Crystal & Space group & System & experiment & Functional & V/N [Å³/atom] \\
\hline
trigonal CoNi2Cu3 & P3m1, No. 156 & - & - & MACE-MPA-0 (machine-learned potential) & 11.4 \\
MnP-type PdSi & - & - & volume = 14.65 Å³/atom (diffraction) & DFT (PBEsol) & 14.6 \\
trigonal MgHgO2 & P3m1, No. 156 & - & - & DFT (r2SCAN) & 14.4 \\
PbHfN2 & Ima2 & - & - & DFT (r2SCAN) & 18.0 \\
InAlSb2 & R3m & - & - & PET-OMat-S (machine-learned potential) & 33.2 \\
orthorhombic Ta2AsP & Imm2, No. 44 & - & - & RPBE & 17.1 \\
orthorhombic AlAg & Pmma, No. 51 & superlattice with a 3 + 3 repeat & AlAg (R-3m): volume = 17.18 Å³/atom (diffraction) & EAM (force field) & 16.8 \\
orthorhombic ZrHfO4 & Cmmm, No. 65 & - & - & SevenNet-l3i5 (machine-learned potential) & 13.0 \\
monoclinic CoNi3Al8 & C2/m, No. 12 & - & - & DFT (LDA) & 14.5 \\
tetragonal KLaTi2O6 & P4/mmm, No. 123 & - & - & DFT (PBEsol) & 11.8 \\
perovskite BaSnO3 & - & - & volume = 13.87 Å³/atom (diffraction) & DFT (PBE) & 14.5 \\
trigonal Hf3Zr3O2 & P321, No. 150 & superlattice with a 1 + 1 repeat & - & DFT (PBEsol) & 17.0 \\
W2SiGe & Pmm2 & - & - & PW91 & 15.8 \\
A15 V3Si & - & - & volume = 13.24 Å³/atom (diffraction) & MACE-MPA-0 (machine-learned potential) & 12.7 \\
monoclinic NbMoS4 & Cm, No. 8 & - & - & optB88-vdW & 19.0 \\
monoclinic HfZrTi2Si2Ge2 & Pm, No. 6 & superlattice with a 1 + 1 repeat & - & DFT (PBEsol) & 16.3 \\
ZrHfTiPdSi4 & Pm & 1 + 1 superlattice & - & DFT (PBEsol) & 15.7 \\
tetragonal YTaO4 & I-4m2, No. 119 & - & YTaO4 (P2/c): volume = 12.22 Å³/atom (diffraction) & DFT (PBE) & 15.0 \\
PbCdSeS & R3m & - & - & DFT (PBEsol) & 24.5 \\
trigonal HfNbCN & P3m1, No. 156 & - & - & PET-OMAD-S (machine-learned potential) & 11.2 \\
monoclinic Fe2PdPtNi4 & Pm, No. 6 & superlattice with a 2 + 2 repeat & - & MACE-MPA-0 (machine-learned potential) & 12.5 \\
Ag & - & - & volume = 16.87 Å³/atom (diffraction) & PET-OMat-S (machine-learned potential) & 17.9 \\
orthorhombic TiNbTa2Si8 & C222, No. 21 & superlattice with a 1 + 1 repeat & - & DFT (PBE) & 14.6 \\
tetragonal Li2SrTaNbO7 & P4/mmm, No. 123 & superlattice with a 2 + 2 repeat & - & SevenNet-l3i5 (machine-learned potential) & 12.3 \\
rhombohedral Ca3La3Pb2 & R-3m, No. 166 & superlattice with a 1 + 1 repeat & - & DFT (PBEsol) & 31.4 \\
4H-Au & - & - & Au (Fm-3m): volume = 16.88 Å³/atom (293 K, diffraction) & CHGNet 0.3.0 (machine-learned potential) & 18.1 \\
hcp Ti & - & - & volume = 17.66 Å³/atom (diffraction) & EAM (force field) & 17.9 \\
monoclinic NiPtPd2Si4 & Pm, No. 6 & superlattice with a 1 + 1 repeat & - & DFT (PBEsol) & 14.0 \\
orthorhombic SbNbCS & Imm2, No. 44 & - & - & AM05 & 17.0 \\
trigonal Ti2MoWSe2S2 & P3m1, No. 156 & superlattice with a 1 + 1 repeat & - & DFT (PBE) & 15.7 \\
orthorhombic Cd2Mg2SeTe3 & Pmm2, No. 25 & - & - & DFT (PBE) & 33.5 \\
hexagonal FeNiSeTe & P-6m2, No. 187 & superlattice with a 2 + 2 repeat & - & DFT (PBE) & 17.5 \\